{"formula": "RuFeIrSi", "sg": "F-43m", "case": "Au dopant on a Ru site, 12.5% Au substitution", "xc": "PBEsol", "D(E) averaged from about 0.4 eV below to about 0.4 eV above EF [states/eV per atom]": 0.782, "spin polarization around the Fermi energy [%]": -53.10, "net spin magnetization integrated over the cell [μ_B]": 31.64, "maximum atom-resolved spin moment [μ_B]": 2.966}
{"formula": "Pt3Pd4Au", "sg": "C2/m", "case": "neutral Pd vacancy (next to 3 Au, 4 Pd and 5 Pt), 32-atom supercell", "xc": "r2SCAN+SOC", "D(E) averaged from about 0.4 eV below to about 0.4 eV above EF [states/eV per atom]": 1.292}
{"formula": "CaNi4Ga8", "sg": "C2/m", "case": "Ge dopant on a Ga site (site 3 of 4), on 1 of 16 sublattice sites", "xc": "PBEsol", "D(E) averaged from about 0.4 eV below to about 0.4 eV above EF [states/eV per atom]": 0.367}
{"formula": "AlB2-type NbB2", "sg": "P6/mmm", "case": "Al substituting for B, 6.25% Al", "xc": "BEEF-vdW", "D(E) averaged from about 0.4 eV below to about 0.4 eV above EF [states/eV per atom]": 0.337}
{"formula": "Fe13Ga3", "sg": "Amm2", "xc": "r2SCAN", "D(E) averaged from about 0.4 eV below to about 0.4 eV above EF [states/eV per atom]": 0.513, "spin polarization around the Fermi energy [%]": -37.79, "maximum atom-resolved spin moment [μ_B]": 2.798}
{"formula": "TaPd", "sg": "P4/nmm", "case": "Zr dopant on a Ta site, on 1 of 16 sublattice sites", "xc": "HISS", "D(E) averaged from about 0.4 eV below to about 0.4 eV above EF [states/eV per atom]": 0.338}
{"formula": "MoSi2-type Ti2Pd", "sg": "I4/mmm", "case": "Pt dopant on a Pd site, 20% Pt substitution", "xc": "r2SCAN+D3(BJ)-ATM", "D(E) averaged from about 0.4 eV below to about 0.4 eV above EF [states/eV per atom]": 0.668}
{"formula": "L12 TiAl3", "sg": "Pm-3m", "case": "Pt dopant on an Al site, on 1 of 24 sublattice sites", "xc": "MS-PBEl", "D(E) averaged from about 0.4 eV below to about 0.4 eV above EF [states/eV per atom]": 0.466}
{"formula": "Ir2RhNiAl4", "sg": "P4mm", "case": "neutral Ir on the Ni site, 32-atom supercell", "xc": "PBEsol", "D(E) averaged from about 0.4 eV below to about 0.4 eV above EF [states/eV per atom]": 0.309}
{"formula": "LaVO3", "sg": "Pnma", "xc": "PBEsol", "remark": "not the ground state", "D(E) averaged from about 0.4 eV below to about 0.4 eV above EF [states/eV per atom]": 0.499, "spin polarization around the Fermi energy [%]": 83.77, "maximum atom-resolved spin moment [μ_B]": 1.493, "experimental value": "ordered moment = 1.3 μB (distorted perovskite, for V, neutron scattering)"}
{"formula": "TiRh2Ge", "sg": "I4/mmm", "xc": "r2SCAN+SOC", "D(E) averaged from about 0.4 eV below to about 0.4 eV above EF [states/eV per atom]": 0.451}
{"formula": "Mg3Sc4Cu", "sg": "P4/mmm", "case": "Cd dopant on a Mg site (13-fold site), on 1 of 12 sublattice sites", "xc": "r2SCAN", "D(E) averaged from about 0.4 eV below to about 0.4 eV above EF [states/eV per atom]": 0.886}